Q: What does r2SCAN+rVV10 give for K3Cd2ZnSb3 (space group Cmcm)?
A: The ΔEf is -0.49 eV atom⁻¹.

Task: estimate the r2SCAN meta-GGA result for Li₂TiO₃ (lithium metatitanate) (space group Immm).
Answer: calculated Eg 2.54 eV

Task: estimate the r2SCAN+rVV10 result for InSbSi₂Te₆ (space group R3).
Answer: ΔEf -0.22 eV atom⁻¹

Task: estimate the PBEsol, for the best-conducting or the mean polarisation result for LuIr₂Be₂ (space group I4/mmm) (wavelength: 633, thickness: 10) (remark: above a zero of ε1 at 1.11 eV that is too damped to count).
Answer: Epl of the lowest plasmon mode (best-conducting or average polarization) 10.79 eV

Task: estimate the DFT (PBEsol) result for BaSr₃Pt₂ (space group R3m).
Answer: electrical resistivity due to phonon scattering at room temperature along the least resistive direction 29.74 uOhm cm, ρ_max/ρ_min over crystal directions 1.01, phonon-limited electrical resistivity at 77 K from the Ziman formula 6.91 uOhm cm, temperature coefficient of resistivity (TCR) due to electron-phonon scattering at room temperature 0.34 % per K, Drude scattering time τ at room temperature 30.2 fs and DFT-PBEsol intraband plasma frequency 2.33 eV

Q: What does r2SCAN+rVV10 give for CsRbPd2Te4 (space group C2221)?
A: The mass density is 5.57 g/cm³, the energy above the convex hull of competing phases is 44 meV/atom and the cohesion energy is 3.27 eV atom⁻¹.

Q: What does r2SCAN meta-GGA give for NaBaAs (space group P-62m)?
A: The calculated Kane energy EP of the lowest direct interband transition is 0.13 eV.

Task: estimate the r2SCAN+rVV10 result for KSb (space group P21/c).
Answer: largest principal effective mass of holes 8.15 m_e, vertical energy spacing from the valence band edge to the next band below 0.13 eV, closest approach in energy of the next band to the lowest conduction band in the vicinity of the CBM 0.36 eV, smallest energy separation to the next band among states near the valence band maximum 0.00 eV, averaged effective mass of the heavier carrier type (electron or hole) 2.06 m_e and contrast in directionality between electrons and holes 5.9

Q: What does r2SCAN's bands with HSE06's correction to the gap (with spin-orbit coupling) give for CuAlSeS (space group Pmm2) (temperature: 300, carriers: holes, doping: 19)?
A: The calculated Eg^SOC is 2.19 eV.

Task: estimate the r2SCAN+D4 result for BiThO3(IO3) (space group Pc).
Answer: volume per atom 15.2 Å^3/atom

Q: What does vdW-DF-cx give for PbTa₂S₄ (space group R-3m)?
A: The volume per atom is 20.2 Å^3/atom.

Q: What does r2SCAN meta-GGA give for MgZr₂S₃ (space group P-3m1)?
A: The integrated solar absorptance A_sol of an optically flat surface is 48 %, the quasi-static Q_LSPR (−ε1/ε2) at 633 nm is 0.00, the R(633 nm) is 49 %, the luminous transmittance in daylight (10 nm film) is 47 %, the absolute reflectance anisotropy between polarizations at 633 nm is 16 points and the principal plasma energy ratio ħω_p,mid/ħω_p,max is 1.

Q: What does DFT (PBEsol) give for HfNb₄SnC₄ (space group R3m)?
A: The mass density is 9.07 g/cm³ and the DOS at EF is 0.49 per eV per atom.

Q: What does r2SCAN meta-GGA give for Zr2MoTc (space group Fm-3m)?
A: The mass density is 8.67 g/cm³, the energy above the convex hull of competing phases is 139 meV/atom, the cohesion energy is 5.94 eV atom⁻¹ and the DOS at EF is 1.25 per eV per atom.

Q: What does DFT (PBE) give for Zr₂TiSi (space group I-4)?
A: The magnetic moment per atom is 0.00 μB/atom.

Q: What does HSE06 hybrid DFT give for BaZrN₂ (space group P4/nmm)?
A: The calculated Eg is 2.07 eV.
In the lab, it shows a band gap of 1.97 eV (polycrystal, optical absorption edge).

Q: What does r2SCAN meta-GGA give for Li₅Pb (space group P-3m1)?
A: The volume per atom is 18.8 Å^3/atom.

Task: estimate the a relaxation time of 10 fs in r2SCAN with spin-orbit coupling result for K₂CuAs (space group Cmcm).
Answer: n-type PF_max (600 K, τ = 10 fs) 12.2 μW/(cm K²) and maximum p-type power factor at 600 K (τ = 10 fs) 18.7 μW/(cm K²)

Q: What does DD-r2SCANH with spin-orbit coupling give for KLiZnTe2 (space group I-4m2)?
A: The excess of the smallest direct bandgap over the fundamental bandgap at the DD-r2SCANH level is 0.09 eV.

Q: What does vdW-DF-cx give for InOBr (indium oxybromide) (space group Pmmn)?
A: The calculated Eg is 2.06 eV.

Q: What does r2SCAN+rVV10 give for Ti₂B₂S (space group P6₃/mmc)?
A: The volume per atom is 10.8 Å^3/atom.

Task: estimate the r2SCAN meta-GGA result for CaAg3O4 (space group Pm-3n).
Answer: ρ(300 K) 57.8 uOhm cm

Task: estimate the r2SCAN+rVV10 result for Hg2BrCl (space group I4mm).
Answer: ΔEf -0.61 eV atom⁻¹

Q: What does r2SCAN meta-GGA give for Na₂Sr₂Hg (space group P4/mmm)?
A: The volume per atom is 38.3 Å^3/atom.

Task: estimate the anisotropic Eliashberg theory in PBEsol result for BaPtAg₃ (space group I4mm).
Answer: critical temperature within the anisotropic Migdal–Eliashberg formalism 0.0 K

Q: What does r2SCAN meta-GGA give for KYO₂ (space group R-3m)?
A: The volume per atom is 16.0 Å^3/atom.

Q: What does r2SCAN meta-GGA give for NaN3 (space group R-3m)?
A: The magnetic moment per atom is 0.00 μB/atom.

Task: estimate the PBEsol, quasi-harmonic to first order result for Li₄PdCd₃ (space group I4/mmm).
Answer: average linear thermal expansion coefficient at room temperature (PBEsol) 37.1 ppm/K, mode-averaged Grüneisen parameter at room temperature calculated with the PBEsol functional 2.06 and PBEsol thermal pressure coefficient at room temperature 4.81 MPa/K

Task: estimate the r2SCAN meta-GGA result for Hf₄ZnP (space group I422).
Answer: magnetic moment per atom 0.00 μB/atom

Q: What does DFT (PBEsol) give for L21 Cu₂HfAl?
A: The ρ(300 K) is 13.4 uOhm cm.

Task: estimate the r2SCAN meta-GGA result for ThAuSn (space group P6₃mc).
Answer: magnetic moment per atom 0.00 μB/atom

Q: What does AMSET (r2SCAN's bands fitted to HSE06's, with spin-orbit coupling) give for SrAlSiH (space group P3m1)?
A: The n-type Seebeck coefficient S (10¹⁹ cm⁻³, 300 K, AMSET) is -333 uV/K, the electrical conductivity at an electron concentration of 10¹⁹ cm⁻³ and 300 K (AMSET) is 307 S/cm, the second-best-axis μn at room temperature computed with AMSET is 293 cm² V⁻¹ s⁻¹, the Fröhlich scattering rate for electrons in the pristine material at room temperature is 21.8 per ps and the polar optical phonon (POP) fraction of intrinsic electron scattering at room temperature is 84 %.